{"compound": "beta-TaNO (110) surface", "system": "d_slab = 3.5 Å", "method": "HSE12", "electron affinity [eV]": 3.39}
{"compound": "Y₄AsSe₃", "space_group": "Pm-3m, #221", "system": "lutetium incorporated on the yttrium sublattice (Lu_Y) (next to 2 As and 4 Se), 1 of 16 replaced", "method": "OFR2", "remark": "doubtful: it includes the strain energy of another functional's geometry", "energy of substitution [eV]": 0.41}
{"compound": "hafnium(IV) selenide (HfSe₂)", "space_group": "R-3m, #166", "method": "r2SCAN+D3(BJ)", "G_H [GPa]": 18.63, "modulus of elasticity (Hill average) [GPa]": 47.30, "second-order elastic constant C11 [GPa]": 125.2, "second-order elastic constant C12 [GPa]": 25.10, "second-order elastic constant C13 [GPa]": 8.58, "second-order elastic constant C33 [GPa]": 34.49}
{"compound": "Ti₃GaC", "space_group": "R-3m, #166", "system": "aluminum incorporated on the gallium sublattice (Al_Ga), 1 of 7 replaced", "method": "DFT-r2SCAN", "density of states within about 0.4 eV of the Fermi energy [states/eV per atom]": 0.637}
{"compound": "CeRuSn (010) surface", "space_group": "C2/m, #12", "system": "d_slab = 9.5 Å", "method": "GAM", "density of states within about 0.2 eV of the Fermi energy [states/eV per atom]": 2.794}
{"compound": "Nb2Mo2S3Se5", "space_group": "P3m1", "system": "Cr substituting for Nb (site 2 of 2), 1 in 6", "method": "r2SCAN+rVV10", "density of states within about 0.4 eV of the Fermi energy [states/eV per atom]": 0.315, "spin polarization near the Fermi level [%]": -23.70, "net magnetic moment of the simulation cell (spin only) [μB]": 2.007, "largest atomic spin magnetic moment [μB]": 2.426}
{"compound": "Ag6Al", "space_group": "R-3", "method": "DFT-r2SCAN", "volume per atom [Å3/atom]": 16.9}
{"compound": "Cd₂YAg", "space_group": "Imm2, #44", "method": "DFT-r2SCAN", "density of states within about 0.4 eV of the Fermi energy [states/eV per atom]": 0.405, "G_H [GPa]": 24.27, "modulus of elasticity (Hill average) [GPa]": 65.61, "Voigt-Reuss-Hill Poisson ratio ν_VRH": 0.352, "aggregate compressional wave velocity V_P [km/s]": 3.622, "transverse wave speed c_T in a polycrystalline solid [km/s]": 1.732}
{"compound": "Mn₂CoZn", "space_group": "F-43m, #216", "method": "DFT (LDA)", "magnetic moment per atom [μB/atom]": 1.71}
{"compound": "Gadox (Gd₂O₂S)", "system": "(11-20) slab, d_slab = 5.7 Å", "method": "DFT-r2SCAN", "electron affinity [eV]": 1.96}
{"compound": "CaP₂O₄H₄", "space_group": "C2/c, #15", "system": "neutral oxygen monovacancy (V_O) (2-fold site), 44-atom supercell, referenced to the pure elements", "method": "vdW-DF-C09", "remark": "doubtful: it includes the strain energy of another functional's geometry", "energy of formation [eV]": 3.98}
{"compound": "chalcopyrite AgAlSe2", "space_group": "I-42d", "system": "C substituting for Se, 1 in 16", "method": "DFT-HSE06", "theoretical widest DOS gap near the Fermi level E_F [eV]": 1.415, "theoretical gap between the highest occupied and lowest unoccupied levels [eV]": 0.755, "observed": "undoped AgAlSe2 (I-42d): band gap = 2.55 eV"}
{"compound": "NbVO5", "space_group": "Pmn21", "method": "PET-OMAD-S+D3(BJ) (machine-learned potential)", "G_H [GPa]": 29.50, "modulus of elasticity (Hill average) [GPa]": 82.39, "highest phonon frequency at q = 0 for the cell used in the calculation [1/cm]": 988.5, "Voigt-Reuss-Hill Poisson ratio ν_VRH": 0.397, "aggregate compressional wave velocity V_P [km/s]": 6.444, "transverse wave speed c_T in a polycrystalline solid [km/s]": 2.667}
{"compound": "TiVN (11-20) surface", "space_group": "P3m1, #156", "system": "d_slab = 4.3 Å", "method": "DFT-HSE06", "remark": "doubtful: it includes the strain energy of another functional's geometry", "surface formation energy [J/m^2]": 2.95}
{"compound": "Y₃Cu₄Si₄", "space_group": "Immm, #71", "method": "SevenNet-0 (machine-learned potential)", "volume per atom [Å3/atom]": 16.9}
{"compound": "LaMnRuP₂ (100) surface", "space_group": "I-4m2, #119", "system": "d_slab = 8.0 Å", "method": "DFT-r2SCAN", "remark": "doubtful", "workfunction [eV]": 3.67}
{"compound": "IrTe₆Br₃", "space_group": "R-3c, #167", "method": "r2SCAN+rVV10", "lattice constant a [angstrom]": 14.80, "c lattice constant [angstrom]": 9.845, "observed": "a = 14.624, c = 9.848 Å (X-ray cell quoted from ICSD 423673)"}
{"compound": "CoCuSn₂ (11-20) surface", "space_group": "P-6m2, #187", "system": "d_slab = 6.0 Å", "method": "DFT-HSE06", "remark": "doubtful: it includes the strain energy of another functional's geometry", "surface formation energy [J/m^2]": 0.64}
{"compound": "MnGaSi (101) surface", "space_group": "I4/mmm, #139", "system": "d_slab = 8.7 Å", "method": "r2SCAN+rVV10", "remark": "doubtful", "theoretical energy band gap [eV]": 0.00}
{"compound": "IrIn₂O₆ (001) surface", "space_group": "P4₂/mnm, #136", "system": "d_slab = 4.9 Å", "method": "DFT (LDA)", "remark": "doubtful", "workfunction [eV]": 4.85}
{"compound": "palladium phosphide sulfide (PdPS)", "space_group": "P2₁3, #198", "system": "(001) slab, d_slab = 14.5 Å", "method": "DFT (LDA)", "density of states within about 0.2 eV of the Fermi energy [states/eV per atom]": 0.356}
{"compound": "Zn2Al3", "space_group": "P-3m1", "system": "(10-10) surface, 9.7 Å film", "method": "rMS-RPBEl", "workfunction [eV]": 4.00}
{"compound": "MnGaGe", "space_group": "P4/nmm, #129", "method": "r2SCAN+rVV10", "density of states within about 0.4 eV of the Fermi energy [states/eV per atom]": 0.455, "spin polarization near the Fermi level [%]": -21.08, "largest atomic spin magnetic moment [μB]": 3.365, "observed": "ordered moment = 1.66 μB (Cu2Sb type, for Mn, M(I) site)"}
{"compound": "SrPt3P", "space_group": "C2/m", "system": "La substituting for Sr, 1 in 6", "method": "DFT-r2SCAN", "remark": "doubtful: the cells may differ in a second way, such as a distortion that only some of them made, so their differences needn't come from the stated change", "energy of substitution [eV]": -1.19}
{"compound": "δ-Al₃Ni₂", "system": "lead incorporated on the nickel sublattice (Pb_Ni), 1 of 12 replaced", "method": "HSE12s", "density of states within about 0.4 eV of the Fermi energy [states/eV per atom]": 0.174}
{"compound": "Nb₂AgF₁₂", "space_group": "P-1, #2", "system": "2D form, N = 2 layers", "method": "HSE06+D3(BJ)", "workfunction [eV]": 9.03}
{"compound": "cubic BZO", "system": "phosphorus incorporated on the oxygen sublattice (P_O), doped with 8.33% phosphorus", "method": "B3PW91", "theoretical widest DOS gap near the Fermi level E_F [eV]": 2.591, "theoretical gap between the highest occupied and lowest unoccupied levels [eV]": 0.000, "net magnetic moment of the simulation cell (spin only) [μB]": 1, "largest atomic spin magnetic moment [μB]": 0.342, "observed": "undoped BaZrO3 (cubic perovskite, Pm-3m): band gap = 5.33 eV"}
{"compound": "MoRu", "space_group": "C2, #5", "method": "vdW-DF-cx", "density of states within about 0.2 eV of the Fermi energy [states/eV per atom]": 0.974}
{"compound": "BaPdO3", "space_group": "P63mc", "system": "(11-20) surface, 11.3 Å film", "method": "HISS", "IP [eV]": 6.66}
{"compound": "Ba₃CaSe₄", "space_group": "Cmmm, #65", "system": "sulfur incorporated on the selenium sublattice (S_Se) (next to 5 Ba and 1 Ca), 1 of 16 replaced", "method": "DFT-PBEsol", "theoretical widest DOS gap near the Fermi level E_F [eV]": 1.753, "theoretical gap between the highest occupied and lowest unoccupied levels [eV]": 1.753}
{"compound": "SrNiO3", "space_group": "Pnma", "system": "(001) surface, 5.3 Å film", "method": "HISS", "remark": "doubtful: this k-mesh is coarse for a metal", "IP [eV]": 7.07}
{"compound": "AlP₃ (11-20) surface", "space_group": "R-3m, #166", "system": "d_slab = 10.6 Å", "method": "DFT-HSE06", "IP [eV]": 5.43}